| Compound | Space group | System | Functional | Remark | Highest Γ-point phonon frequency [cm^-1] | observed |
|---|---|---|---|---|---|---|
| TiIr$_{2}$Al | Fm-3m | on the lattice of TiCo2Al | r2SCAN | without LO-TO splitting | 411 | - |
| Zr3Ti3Ge2P | P-62m | - | PBEsol | without LO-TO splitting | 422 | - |
| Ta$_{2}$Zr$_{3}$ | Fmmm | - | PBEsol | without LO-TO splitting | 143 | - |
| Ta$_{2}$VN$_{3}$ | P6$_{3}$/mmc | - | PBEsol | without LO-TO splitting | 575 | - |
| P$_{4}$Te$_{3}$ | R-3m | - | LDA | without LO-TO splitting | 321 | - |
| ZnO | R3m | - | r2SCAN | without LO-TO splitting | 557 | ZnO (P63mc): highest zone-centre phonon 551.7 cm⁻¹ (single crystal, 10 K, inelastic neutron scattering) |
| CsLi$_{2}$As | Pmmn | - | PET-OMat-S (machine-learned potential) | without LO-TO splitting | 425 | - |
| rock-salt AgBr | - | - | r2SCAN | without LO-TO splitting | 83 | highest zone-centre phonon 85 cm⁻¹ (25 K, far-infrared reflection) |